DFT results

YRu2Ge2 in I4/mmm by DFT (r2SCAN) => atomic volume 17.6 Å3/atom [lab value: volume 17.56 Å³/atom (diffraction)]